According to GGA-PBE, beta-La has a volume per atom of 36.6 Å3/atom. As measured, it has a volume of 37.30 Å³/atom (diffraction). At the GGA-PBE level, C2 Na2 Pt1 in P-3m1, No. 164 shows a volume per atom of 18.8 Å3/atom. According to GGA-PBEsol, L10 NiFe in P4/mmm, No. 123 has a volume per atom of 10.8 Å3/atom. Experimentally, it has a volume of 11.49 Å³/atom (diffraction). According to PET-OMat-S (machine-learned potential), Ca1 Cd1 Sn2 in P4/mmm, No. 123 ((001)-plane biaxial strain: +1.2%) has a volume per atom of 26.6 Å3/atom. According to PET-OMat-S (machine-learned potential), Al3 N2 P1 in P3m1, No. 156 has a volume per atom of 13.4 Å3/atom. At the PET-MAD-S 1.6 (machine-learned potential) level, hP12-WB2 ((10-10)-plane biaxial strain: -0.5%) shows a volume per atom of 9.1 Å3/atom. In experiments on unstrained WB2 (P63/mmc), the volume is 8.91 Å³/atom (diffraction). At the GGA-PBEsol level, Ca5CdO6 in Cm shows a volume per atom of 15.9 Å3/atom. According to PET-MAD-S 1.6 (machine-learned potential), Bi1 Cu1 O1 Se1 in P4/nmm, No. 129 ([100] axis strained uniaxially by +1.6%) has a volume per atom of 17.5 Å3/atom. At the GFN1-xTB (tight binding) level, Nb1 S3 Se1 W1 in P3m1, No. 156 ([11-20] axis strained uniaxially by +2%) shows a volume per atom of 17.3 Å3/atom. At the AM05 level, Be in P63/mmc, No. 194 ((0001)-plane biaxial strain: +1.6%) shows a volume per atom of 8.0 Å3/atom. As measured, unstrained Be (P63/mmc) has a volume of 8.11 Å³/atom (diffraction). At the PET-OMAD-S (machine-learned potential) level, Hf1 Nb1 in Pm-3m, No. 221 shows a volume per atom of 19.2 Å3/atom. According to optB88-vdW, Au1 Cl6 Na2 Y1 in Fm-3m, No. 225 (under 2 GPa pressure) has a volume per atom of 28.0 Å3/atom.